Simulation summary

When Ru (A3, P63/mmc) is measured, the Debye temperature is 580 K. When Ru (P63/mmc) is measured, the longitudinal speed of sound is 6530 m/s, or 6.53 km/s. When Ru (hcp, P63/mmc) is measured, the Poisson's ratio is 0.25 and the transverse speed of sound is 3740 m/s.
Q: What does DFT-PBEsol give for Ru [#225]?
A: The Poisson's ratio νH in the Hill approximation is 0.245, the longitudinal sound speed in the polycrystalline material is 7.007 km/s, the isotropic aggregate VS is 4.071 km/s and the elastic Debye temperature θD is 566.6 K.

In the lab, AlAs (F-43m) shows a Poisson's ratio of 0.27, a Knoop hardness of 5 GPa, a longitudinal speed of sound of 5.7 km/s (approximate, derived from GaAs/AlAs superlattice line frequencies with elastic model, along growth axis, Raman folded acoustic phonons) and a Debye temperature of 416 K (single crystal).
Task: estimate the PBE+D3(BJ) result for zinc-blende AlAs [F-43m].
Answer: Poisson's ratio νH in the Hill approximation 0.265, calculated Vickers hardness (empirical relation) 6.033 GPa, longitudinal sound speed in the polycrystalline material 5.853 km/s, isotropic aggregate VS 3.309 km/s and elastic Debye temperature θD 384.2 K

Experimentally, AgCl (Fm-3m) has a Poisson's ratio of 0.41 (cerargyrite), a longitudinal speed of sound of 3.132 km/s (rock salt, 293 K, Hill average of single-crystal constants, ultrasonic pulse), a transverse speed of sound of 1.206 km/s (rock salt, 300 K, Hill average of single-crystal constants, ultrasonic pulse) and a Debye temperature of 183 K (298 K, calorimetric, room temperature fit).
Task: estimate the revPBE result for B1 AgCl.
Answer: Poisson's ratio νH in the Hill approximation 0.428, longitudinal sound speed in the polycrystalline material 2.790 km/s, isotropic aggregate VS 0.991 km/s and elastic Debye temperature θD 117.3 K

As measured, GaP (F-43m) has a Poisson's ratio of 0.31 (single crystal), a Knoop hardness of 945 kgf/mm², or 9.27 GPa (300 K), a longitudinal speed of sound of 6.32 km/s (298 K), a transverse speed of sound of 3.75 km/s and a Debye temperature of 446 K (300 K).
Q: What does DFT-PBE give for zinc-blende GaP?
A: The Poisson's ratio νH in the Hill approximation is 0.224, the calculated Vickers hardness (empirical relation) is 7.417 GPa, the longitudinal sound speed in the polycrystalline material is 5.930 km/s, the isotropic aggregate VS is 3.536 km/s and the elastic Debye temperature θD is 420.5 K.

Q: What does DFT-r2SCAN give for antiperovskite Sc₃InN [#221]?
A: The Poisson's ratio νH in the Hill approximation is 0.190, the longitudinal sound speed in the polycrystalline material is 6.838 km/s, the isotropic aggregate VS is 4.231 km/s and the elastic Debye temperature θD is 532.2 K.

Task: estimate the DFT-PBEsol result for La₃AlP [#221].
Answer: Poisson's ratio νH in the Hill approximation 0.268, longitudinal sound speed in the polycrystalline material 4.368 km/s, isotropic aggregate VS 2.460 km/s and elastic Debye temperature θD 253.0 K

As measured, MgTiO3 (R-3) has a Debye temperature of 687 K (from elastic constants, from the density and sound velocities measured by Liebermann). As measured, MgTiO3 (ilmenite structure, R-3) has a longitudinal speed of sound of 8.38 km/s (polycrystal) and a transverse speed of sound of 4.49 km/s (polycrystal).
Q: What does DFT-PBEsol give for cubic perovskite MgTiO₃?
A: The Poisson's ratio νH in the Hill approximation is 0.296, the longitudinal sound speed in the polycrystalline material is 9.322 km/s, the isotropic aggregate VS is 5.022 km/s and the elastic Debye temperature θD is 750.7 K.

Experimentally, TiNiSn (F-43m) has a Poisson's ratio of 0.271 (half-Heusler, polycrystal, RUS) and a Debye temperature of 417 K (calorimetric, low-temperature specific heat).
Q: What does DFT-PBEsol give for half-Heusler TiNiSn [F-43m]?
A: The Poisson's ratio νH in the Hill approximation is 0.273, the longitudinal sound speed in the polycrystalline material is 5.655 km/s, the isotropic aggregate VS is 3.160 km/s and the elastic Debye temperature θD is 408.5 K.

In the lab, YAlO3 (Pnma) shows a longitudinal speed of sound of 8.13 km/s (at room temperature, from the elastic moduli and density). In the lab, YAlO3 (perovskite structure, Pnma) shows a transverse speed of sound of 4.57 km/s (polycrystal).
Task: estimate the DFT-r2SCAN result for cubic perovskite YAlO₃ [#221].
Answer: Poisson's ratio νH in the Hill approximation 0.221, longitudinal sound speed in the polycrystalline material 8.885 km/s, isotropic aggregate VS 5.319 km/s and elastic Debye temperature θD 814.0 K

Q: What does DFT-PBE give for Li₆CdCl₈ [#225]?
A: The Poisson's ratio νH in the Hill approximation is 0.264, the longitudinal sound speed in the polycrystalline material is 4.372 km/s, the isotropic aggregate VS is 2.477 km/s and the elastic Debye temperature θD is 306.9 K.

Task: estimate the DFT-PBE result for ordered Sn₀.₅Si₀.₅O₂ [#216].
Answer: Poisson's ratio νH in the Hill approximation 0.402, longitudinal sound speed in the polycrystalline material 7.229 km/s, isotropic aggregate VS 2.924 km/s and elastic Debye temperature θD 347.7 K

Task: estimate the RPBE+D3 result for Li₂LaAl [#225].
Answer: Poisson's ratio νH in the Hill approximation 0.227, longitudinal sound speed in the polycrystalline material 4.487 km/s, isotropic aggregate VS 2.668 km/s and elastic Debye temperature θD 314.8 K